Computed values

CoSb₂ (space group I4/mcm, #140) by HISS -> calculated VBM–CBM gap 0.0 eV [experiment: CoSb2 (P21/c): band gap 0.17 eV (thermal gap)]
In₂AlP₂As (space group I-4m2, #119), at p = 2 GPa by r2SCAN -> softest optical mode frequency at q = 0 (negative if unstable) 57.14 1/cm, average κL at 300 K 22.86 W/mK, phonon thermal conductivity perpendicular to the c-axis at 300 K 26.46 W/mK, direction-averaged lattice contribution to the thermal conductivity at 300 K with every element isotopically pure 22.89 W/mK
BaMg₂Sb₂ (space group P-3m1, #164) by r2SCAN -> calculated VBM–CBM gap 1.2 eV
Pt₃S₂Se₂Te₂ (space group P3m1, #156) by HSE06+D3(BJ) (remark: doubtful: it relaxed to a cell whose proportions differ from the given one's by over 8%) -> volume 19 A^3/atom
Cr6N (space group P-31m) by r2SCAN+rVV10 -> volume 11 A^3/atom
AlSb (space group F-43m), -2% uniaxial strain along [111] by PBEsol -> volume 29 A^3/atom [experiment: unstrained AlSb (F-43m): volume 28.86 Å³/atom (diffraction)]
SrAgZn₂In (space group Imm2, #44) by MACE-MPA-0 (machine-learned potential) -> volume 24 A^3/atom
LaCoGa5 (space group P4/mmm) by HSE06 (remark: without LO-TO splitting) -> highest-frequency Γ mode without LO–TO splitting 235 1/cm
GaAlSSe₂ (space group Cc, #9), biaxial ε∥ = -3%, (001) plane by HSE06 -> calculated minimum direct band gap 3.258 eV, strain energy 11.74 meV atom⁻¹, ⟨σ∥⟩ (tension positive) -2.801 GPa
ordered Na₁.₂₅Li₀.₇₅S (space group Pm, #6) by r2SCAN -> volume 19 A^3/atom
SrAuSb (space group P-6m2, #187), +0.8% uniaxial deformation along [11-20] by r2SCAN -> softest optical mode frequency at q = 0 (negative if unstable) 35.04 1/cm
GaAl4N5 (space group I-4), at 2.5 GPa by PET-MAD-S 1.6 (machine-learned potential) -> average κL at 300 K 101.9 W/mK, phonon thermal conductivity perpendicular to the c-axis at 300 K 105.7 W/mK, κL,c(300 K) 94.33 W/mK, direction-averaged lattice contribution to the thermal conductivity at 300 K with every element isotopically pure 105.9 W/mK
EuGe2-type CaSi₂ (space group P-3m1, #164) by PBEsol -> C33 68.90 GPa, C44 43.76 GPa, highest zone-center phonon frequency of the computed cell 438.5 1/cm, Poisson's ratio (Hill) 0.265, vL (polycrystal) 6.576 km/s, vt (polycrystal) 3.717 km/s
W₄CuGa (space group I422, #97) by MS2 -> density of electronic states g(E) within roughly 0.2 eV on either side of the Fermi level 0.573 states/eV per atom
Ca₂AuN (space group R-3m, #166) by HSE06 (remark: doubtful) -> directionally averaged hole effective mass (harmonic mean) 0.234 m0
Ta₆Ge₂P (space group P-62m, #189) by r2SCAN -> density of electronic states g(E) within roughly 0.2 eV on either side of the Fermi level 0.809 states/eV per atom